First-principles data

With DFT-r2SCAN, we obtain for rhombohedral In<sub>2</sub>Al<sub>3</sub>NP<sub>4</sub> (space group R3m) (remark: doubtful: so small a gap may close between the k-points) a calculated band gap of 0.04 eV.
With HSE06@PBE, we obtain for 4H diamond (carbon) a calculated band gap of 5.67 eV. In experiments on C (diamond, Fd-3m), the band gap is 5.5 eV.
Calculations on tetragonal platinum nickel silicide (PtNi<sub>3</sub>Si<sub>4</sub>) (space group P4/mmm) (on the lattice of PtNi3Ge4) with DFT-PBEsol yield a calculated band gap of 0.00 eV.
With DFT-r2SCAN, we obtain for TaVSe5 (space group Pm) (at 9 GPa) a calculated band gap of 0.00 eV.
Calculations on In2GaAlN4 (space group Fmm2) with DFT (LDA) yield a calculated band gap of 0.91 eV.
With PBE0@PBE, we obtain for monoclinic palladium(II) bromide (PdBr<sub>2</sub>) (space group C2/c) a calculated band gap of 2.45 eV.
With DFT-HSE06, we obtain for cuprite cuprous oxide (+4.5% uniaxial strain along [110], other dimensions held) a calculated band gap of 1.91 eV. In the lab, unstrained Cu2O (cuprite, Pn-3m) shows a band gap of 2.06 eV.
Calculations on rhombohedral GaAlAsSb (space group R3m) (at 1 GPa) with DFT-PBE yield a calculated band gap of 0.35 eV.
With HSE06@PBE, we obtain for orthorhombic ordered Ge<sub>0.5</sub>Sn<sub>0.5</sub>O<sub>2</sub> (space group Cmmm) (+3% uniaxial strain along [010], other dimensions held) a calculated band gap of 2.52 eV.
With SCAN, we obtain for hexagonal strontium indium phosphide (SrIn<sub>2</sub>P<sub>2</sub>) (space group P6<sub>3</sub>/mmc) (+3% uniaxial strain along [0001]) a calculated band gap of 0.86 eV.
Calculations on orthorhombic Cs<sub>2</sub>Ba<sub>2</sub>Cl<sub>5</sub>Br (space group Cmmm) (on the lattice of Cs2Pb2Cl5Br) with DFT-PBEsol yield a calculated band gap of 4.53 eV.
Calculations on CsCl-type LuAu (+3% biaxial strain in the (001) plane, other dimensions held) with WC yield a calculated band gap of 0.00 eV. When unstrained LuAu (CsCl type, Pm-3m) is measured, the band gap is 0 eV (a metal, no gap).
Calculations on orthorhombic strontium tin sulfide (SrSnS<sub>3</sub>) (space group Pnma) (+4.5% uniaxial strain along [100]) with r2SCAN+rVV10 yield a calculated band gap of 1.24 eV.
Calculations on hexagonal tin carbide (SnC) (space group P6<sub>3</sub>mc) with DFT-r2SCAN yield a calculated band gap of 1.03 eV.
Calculations on monoclinic scandium copper indium oxide (ScCu<sub>2</sub>InO<sub>4</sub>) (space group C2/m) with rSCAN yield a calculated band gap of 1.50 eV.
With DFT-PBEsol, we obtain for cubic lanthanum titanium manganese oxide (La<sub>2</sub>TiMnO<sub>6</sub>) (space group Fm-3m) a calculated band gap of 0.00 eV.
Calculations on Nb2Ti2CN3 (space group Cmmm) with PW91 yield a calculated band gap of 0.00 eV.
Calculations on cubic barium titanium ruthenium oxide (Ba<sub>2</sub>TiRuO<sub>6</sub>) (space group Fm-3m) (started as I4/m) with DFT-r2SCAN yield a calculated band gap of 0.00 eV.
Calculations on Tl3SbCl6 (space group Fm-3m) (at 6 GPa) with HSEsol yield a calculated band gap of 0.31 eV.
Calculations on trigonal Zn<sub>3</sub>S<sub>2</sub>Se (space group P3m1) (+1.5% biaxial strain in the (0001) plane) with DFT-r2SCAN yield a calculated band gap of 1.99 eV.
With HSE06+D3(BJ)-ATM, we obtain for VSiO4 (space group I41md) a calculated band gap of 2.88 eV.
Calculations on ZrTiN2 (space group P2/m) with rSCAN yield a calculated band gap of 0.00 eV.
Calculations on Ba4Y2ScInSe10 (space group Cm) with DFT-HSE06 yield a calculated band gap of 2.37 eV.
With WC, we obtain for rutile (titanium dioxide) (-1% biaxial strain in the (001) plane) a calculated band gap of 1.84 eV. In experiments on unstrained TiO2 (rutile, P42/mnm), the band gap is 3.0 eV (bulk).